Simulation summary

BaFe$_{8}$In$_{4}$V$_{2}$O$_{24}$ [P$\bar{3}$m1] by r2SCAN+U -> mean atomic volume 12.5 Å^3/atom
Cr$_{2}$WSe$_{5}$ [P6$_{3}$] by r2SCAN+rVV10 -> mean atomic volume 21.2 Å^3/atom
LaCu$_{3}$O$_{6}$ [P$\bar{1}$] by r²SCAN -> mean atomic volume 12.3 Å^3/atom
C15 NbCo$_{2}$ [Fd$\bar{3}$m] by r²SCAN -> mean atomic volume 13.0 Å^3/atom; vs measured: volume = 12.95 Å³/atom (diffraction)